Computed values

| crystal | space group | system | functional | remark | result | measured |
|---|---|---|---|---|---|---|
| ScAgLi2 | Fm-3m, #225 | - | HSE06 | - | density of states within about 0.2 eV of the Fermi energy 0.967 states/eV per atom | - |
| Ti7Ni | Im-3m | - | WC | - | density of states within about 0.2 eV of the Fermi energy 1.989 states/eV per atom | - |
| ZrTi2Si2 | P4/mbm | -1% uniaxial strain along [001] | OFR2 | - | density of states within about 0.2 eV of the Fermi energy 0.779 states/eV per atom | - |
| Zr5Tl | Cmmm, #65 | - | AM05 | - | density of states within about 0.2 eV of the Fermi energy 1.185 states/eV per atom | - |
| Ti4InSiN2 | P-6m2, #187 | - | PBEsol | - | density of states within about 0.2 eV of the Fermi energy 0.517 states/eV per atom | - |
| FePt3 | I4/mmm, #139 | -0.75% (001) biaxial strain | HSE12s | - | density of states within about 0.2 eV of the Fermi energy 0.532 states/eV per atom; spin polarization ratio near the Fermi energy -42.36 %; maximum spin magnetic moment on a single atom 3.905 μB | unstrained FePt3 (Pm-3m): ordered moment = 3.3 μB (for Fe, neutron diffraction) |
| ZrHf4Co | P4/mmm, #123 | under uniaxial strain of +2.4% in the [001] direction, other dimensions fixed | r2SCAN | - | density of states within about 0.2 eV of the Fermi energy 1.075 states/eV per atom; E_strain 4.528 meV atom⁻¹; σ (uniaxial, tension positive) 3.048 GPa | - |
| TiZnBi | I4/mmm | - | PBEsol | - | density of states within about 0.2 eV of the Fermi energy 0.652 states/eV per atom | - |
| Nb2WSe6 | C2/m, #12 | - | rVV10 | doubtful | density of states within about 0.2 eV of the Fermi energy 0.344 states/eV per atom | - |
| VTi2Si2C5 | P3m1 | - | revTPSS | - | density of states within about 0.2 eV of the Fermi energy 0.466 states/eV per atom; spin polarization ratio near the Fermi energy 24.43 %; maximum spin magnetic moment on a single atom 0.391 μB | - |
| CuPbH6 | R-3m | - | r2SCAN | - | density of states within about 0.2 eV of the Fermi energy 0.161 states/eV per atom | - |
| Cd4SnTe5 | I4/mmm, #139 | - | rMGGAC | - | density of states within about 0.2 eV of the Fermi energy 0.177 states/eV per atom | - |